DFT results

orthorhombic GaAl₄As₄Sb (space group Imm2, no. 44) (on the lattice of InAl4As4Sb) was studied in GW (G₀W₀@r2SCAN), where its calculated direct gap E_g,dir equals 1.928 eV. PbFCl-type LaSF was studied in DFT-HSE06, where its calculated direct gap E_g,dir equals 2.419 eV. As measured, it has an optical gap of 2.8 eV (at an unstated temperature). orthorhombic MgZnO₂ (space group Pmn2₁, no. 31) (-0.8% biaxial strain in the (001) plane) was studied in DFT (LDA), where its calculated direct gap E_g,dir equals 1.783 eV. When MgZnO2 (alloy, P63mc) is measured, the band gap is 4.5 eV (film). monoclinic Ga₂Al₂Te₃S₃ (space group Cm, no. 8) was studied in vdW-DF3-opt2, where its calculated direct gap E_g,dir equals 0.976 eV. Within DD-RSH-CAM, tetragonal MgZnTe₂ (space group P4̄m2, no. 115) (-1.5% biaxial strain in the (001) plane) is found to have a calculated direct gap E_g,dir of 3.032 eV. Within revPBE0, GeSi3 (space group P-4m2) (at 0.5 GPa) is found to have a calculated direct gap E_g,dir of 1.923 eV. rhombohedral Hg₃ZnSTe₃ (space group R3m, no. 160) (-1.2% biaxial strain in the (11-20) plane) was studied in HISS, where its calculated direct gap E_g,dir equals 0.817 eV, its E_strained − E_unstrained equals 2.334 meV atom⁻¹ and its mean biaxial stress (tension positive) equals -1.009 GPa. Within DFT-HSE06, tetragonal Mg₃ZnO₄ (space group P4/mmm, no. 123) (-4.5% uniaxial strain along [100]) is found to have a calculated direct gap E_g,dir of 5.314 eV. orthorhombic BaPb₂O₃ (space group Immm, no. 71) was studied in r2SCAN+rVV10, where its calculated direct gap E_g,dir equals 1.240 eV. trigonal Mg₂ZnAs₂ (space group P3m1, no. 156) (-0.75% biaxial strain in the (0001) plane) was studied in DFT-PBEsol, where its calculated direct gap E_g,dir equals 0.753 eV. Within DD-RSH-CAM, trigonal NaCaScF₆ (space group P3, no. 143) is found to have a calculated direct gap E_g,dir of 13.47 eV. Within DFT-HSE06, CaCdSn2O6 (space group Imm2) (on the lattice of CaMgSn2O6) is found to have a calculated direct gap E_g,dir of 3.670 eV. Within B1WC, orthorhombic Ba₄SSe₃ (space group Cmmm, no. 65) (-2.4% biaxial strain in the (100) plane) is found to have a calculated direct gap E_g,dir of 2.803 eV. Within DFT-r2SCAN, rhombohedral CdPb₃Se₃Te (space group R3m, no. 160) is found to have a calculated direct gap E_g,dir of 1.838 eV. AsP3 (space group R3) was studied in DFT-HSE06, where its calculated direct gap E_g,dir equals 2.137 eV. Within DFT-HSE06, monoclinic In₅P₃As₂ (space group Cm, no. 8) (at 2 GPa) is found to have a calculated direct gap E_g,dir of 1.174 eV. In the lab, In5P3As2 (alloy, F-43m) shows a band gap of 0.93 eV (film, 4 K, photoluminescence).